compound  space group  functional  result  expt.
CdBeSe2  Pna21  HSE06 hybrid DFT  theoretical minimum vertical gap between the valence and conduction bands 2.87 eV; theoretical SOC-corrected band gap 2.74 eV  -
SnHfO4  Cmmm, #65  HSE06 hybrid DFT  theoretical minimum vertical gap between the valence and conduction bands 4.11 eV; theoretical SOC-corrected band gap 4.12 eV  -
Al4InCuS8  F-43m, #216  r2SCAN meta-GGA  theoretical minimum vertical gap between the valence and conduction bands 1.04 eV  -
Na4UMo4O16  I41/a  HSE06 hybrid DFT  theoretical minimum vertical gap between the valence and conduction bands 2.99 eV  -
Li7MnTa8O24  C2/m  HSE06 hybrid DFT  theoretical minimum vertical gap between the valence and conduction bands 0.68 eV  -
YV3O9  C2/c  HSE06 hybrid DFT  theoretical minimum vertical gap between the valence and conduction bands 4.31 eV  -
In4HgAs4Se  R3m, #160  HSE06+D3  theoretical minimum vertical gap between the valence and conduction bands 0.44 eV; theoretical SOC-corrected band gap 0.30 eV; density 6.27 g/cm3; energy relative to competing phases 8 meV per atom  -
La2AlCrO6  P21/c  HSE06 hybrid DFT  theoretical minimum vertical gap between the valence and conduction bands 4.71 eV  -
Sr6P3N  R-3, #148  HSE06 hybrid DFT  theoretical minimum vertical gap between the valence and conduction bands 1.80 eV; theoretical SOC-corrected band gap 1.58 eV; density 3.33 g/cm3; energy relative to competing phases 36 meV per atom  -
AlGa2InO6  C2/c, #15  HSE06 hybrid DFT  theoretical minimum vertical gap between the valence and conduction bands 3.86 eV  -
Sn2Zn2AsP3  C2, #5  HSE06 hybrid DFT  theoretical minimum vertical gap between the valence and conduction bands 1.40 eV  -
Li3Sb  Fm-3m  HSE06 hybrid DFT  theoretical minimum vertical gap between the valence and conduction bands 3.11 eV; theoretical SOC-corrected band gap 0.99 eV  band gap = 1.25 eV (β); Li3Sb (Fm-3m): smallest direct gap = 3.1 eV (film, optical)